GW (G0W0@PBEsol) gives GaAlAs2 [P3m1] a calculated band gap of 1.26 eV.
HSE06 predicts that SiGe [No. 186] (-3% biaxial strain in the (11-20) plane) (remark: doubtful: the step to a band edge, which was taken from another method's bands, may not hold here) has a calculated band gap of 0.20 eV. As measured, Si0.5Ge0.5 (alloy, amorphous) has an optical gap of 1.43 eV (film, hydrogenated a-Si,Ge:H, about 50 at.% Ge, magnetron sputtered, Tauc plot).
GGA-PBEsol predicts that SiMo$_{4}$Ge$_{7}$ [No. 6] (+4.5% biaxial strain in the (001) plane, other dimensions held) has a calculated band gap of 0.00 eV.
HSE06@PBE gives AlB$_{7}$N$_{8}$ [No. 187] (at 1 GPa) a calculated band gap of 3.99 eV.
GW (G0W0@PBE) gives zinc-blende BP [F-43m] (-1.5% uniaxial strain along [111]) a calculated band gap of 1.78 eV. When unstrained BP (F-43m) is measured, the band gap is 2.2 eV (powder, optical spectroscopy).
HSE03 predicts that SrPbTi$_{2}$O$_{6}$ [No. 123] (+2% biaxial strain in the (001) plane) has a calculated band gap of 3.01 eV. As measured, Pb0.5Sr0.5TiO3 (alloy) has an optical gap of 3.55 eV (film).
rSCAN predicts that Ag$_{5}$NiSn$_{2}$ [No. 6] (+1% biaxial strain in the (100) plane) has a calculated band gap of 0.00 eV.
HSE06@PBE gives SnSe$_{2}$ [No. 227] a calculated band gap of 0.96 eV. In experiments on SnSe2 (CdI2 type (C6), P-3m1), the band gap is 1.0 eV (indirect).
LDA predicts that CeFeCoP$_{2}$ [No. 119] has a calculated band gap of 0.00 eV.
GGA-PBEsol gives osbornite (TiN) (+1.5% biaxial strain in the (001) plane) a calculated band gap of 0.00 eV. Experimentally, unstrained TiN (rock-salt (B1), Fm-3m) has a band gap of 0 eV (a metal, no gap).
HSE06 predicts that HfSSe [P3m1] (+3% shear strain between [1-100] and [11-20]) has a calculated band gap of 1.23 eV.
GGA-PBE predicts that PtCu4Al2 [R3m] has a calculated band gap of 0.00 eV.
PW91 predicts that CaB$_{2}$PtO$_{6}$ [No. 148] (+1.5% biaxial strain in the (10-10) plane, other dimensions held) has a calculated band gap of 2.07 eV.
HSEsol gives β-MoSi2 [P6222] (+2% biaxial strain in the (0001) plane) a calculated band gap of 0.54 eV.
r2SCANh predicts that TiMoN2F4 [Amm2] has a calculated band gap of 2.58 eV.
LDA predicts that NaIO$_{2}$F$_{2}$ [No. 63] (-1.2% biaxial strain in the (010) plane) has a calculated band gap of 3.98 eV.
LDA predicts that InB$_{5}$N$_{6}$ [No. 189] (at 2 GPa) has a calculated band gap of 1.92 eV.
GGA-PBEsol predicts that CdZn$_{2}$PSb [No. 99] has a calculated band gap of 0.00 eV.
HSE06@PBE predicts that Ga$_{2}$TeSe [No. 156] (+1.2% biaxial strain in the (0001) plane) (remark: doubtful: the step to a band edge, which was taken from another method's bands, may not hold here) has a calculated band gap of 0.00 eV. In the lab, GaTe0.5Se0.5 (alloy, monoclinic, C2/m) shows a band gap of 1.8 eV (nanostructure, photoluminescence).
revPBE predicts that CuZnO$_{2}$ [No. 129] has a calculated band gap of 0.00 eV.
PBE+D3(BJ)+SOC gives Au7Ag [Pmmm] (-0.75% uniaxial strain along [001]) a calculated band gap of 0.00 eV.
optB86b-vdW gives Y$_{2}$InGaSe$_{6}$ [No. 187] a calculated band gap of 0.00 eV.
r2SCAN+rVV10 gives SiAs$_{2}$CSe$_{5}$ [No. 156] a calculated band gap of 0.00 eV.
r²SCAN predicts that ReFeB$_{8}$ [No. 12] has a calculated band gap of 0.00 eV.